First-principles data

Within EAM (force field), B11 AgTi (P4/nmm) is found to have an atomic volume of 17.7 Å^3/atom. In the lab, AgTi (P4/mmm) shows a volume of 17.17 Å³/atom (diffraction).
Within MACE-MPA-0 (machine-learned potential), NbHfP2 (P-6m2) is found to have an atomic volume of 16.8 Å^3/atom.
Ti3PbSr2O9 (P4/mmm) was studied in r²SCAN, where its atomic volume equals 12.1 Å^3/atom.
Within PET-OMat-S (machine-learned potential), PbZn3SeSTe2 (Cm) is found to have an atomic volume of 28.2 Å^3/atom.
Sn2FeWO6 (C2/m) was studied in PBE+U, where its atomic volume equals 13.5 Å^3/atom.
SnHfS4 (P-3m1) ((0001) biaxial strain, ε = -1.2%) was studied in PBE+D3(BJ), where its atomic volume equals 21.7 Å^3/atom.
Within PET-OMat-S (machine-learned potential), C (Fd-3m) is found to have an atomic volume of 5.7 Å^3/atom. When it is measured, the volume is 5.67 Å³/atom (283 K, diffraction).
Within MACE-MPA-0 (machine-learned potential), Ga8P3NAs4 (R3m) is found to have an atomic volume of 21.0 Å^3/atom.
TaWS4 (P-6m2) was studied in rev-vdW-DF2, where its atomic volume equals 18.6 Å^3/atom.
SnSi4C5 (P3m1) (-2% uniaxial strain along [0001]) was studied in MACE-MPA-0 (machine-learned potential), where its atomic volume equals 11.5 Å^3/atom.
Within r²SCAN, NbVCN (R3m) is found to have an atomic volume of 10.1 Å^3/atom.
Mg3P2 (P-3m1) ((0001) biaxial strain, ε = +0.5%) was studied in PBEsol, where its atomic volume equals 19.3 Å^3/atom. In the lab, unstrained Mg3P2 (Pn-3m) shows a volume of 20.75 Å³/atom (diffraction).
Ga4AlP2As3 (R3m) (+1% biaxial strain in the (0001) plane) was studied in PET-OMAD-S (machine-learned potential), where its atomic volume equals 22.0 Å^3/atom.
IrRu (P4/mmm) was studied in PBEsol, where its atomic volume equals 13.7 Å^3/atom.
Within MACE-MPA-0 (machine-learned potential), Mn3TeO6 (R-3) (under uniaxial strain of -1% in the [11-20] direction) is found to have an atomic volume of 12.7 Å^3/atom. In experiments on unstrained Mn3TeO6 (R-3), the volume is 12.11 Å³/atom (293 K, diffraction).
Al2NiRu (P4/mmm) ((001) biaxial strain, ε = +1.6%) was studied in PBE, where its atomic volume equals 13.2 Å^3/atom.
Within PW91, B82 InNi2 is found to have an atomic volume of 14.1 Å^3/atom. Experimentally, InNi2 (P63/mmc) has a volume of 12.97 Å³/atom (diffraction).
Pb4C3Ge (P-4m2) (at 2 GPa) was studied in PBE, where its atomic volume equals 21.9 Å^3/atom.
Within revTPSS, Al2CuRu (P4mm) is found to have an atomic volume of 13.1 Å^3/atom.
Within GFN1-xTB (tight binding), GeSi2 (P-3m1) ((0001) biaxial strain, ε = +1%) is found to have an atomic volume of 23.0 Å^3/atom.
Within MACE-MPA-0+D3(BJ) (machine-learned potential), paraelectric NbLiO3 (R-3c) is found to have an atomic volume of 10.9 Å^3/atom. In experiments on NbLiO3 (R-3c), the volume is 10.29 Å³/atom (diffraction).
ordered In0.75Ga0.25P0.25As0.75 (Pmm2) ((001) biaxial strain, ε = -2%) was studied in PBEsol, where its atomic volume equals 25.6 Å^3/atom.
NiAs-type NiTe (P63/mmc) ((0001) biaxial strain, ε = -1%) was studied in PW91, where its atomic volume equals 18.3 Å^3/atom. Experimentally, unstrained NiTe (P63/mmc) has a volume of 18.45 Å³/atom (diffraction).
Sr2TiSnO6 (P4/mmm) was studied in PBEsol, where its atomic volume equals 12.6 Å^3/atom.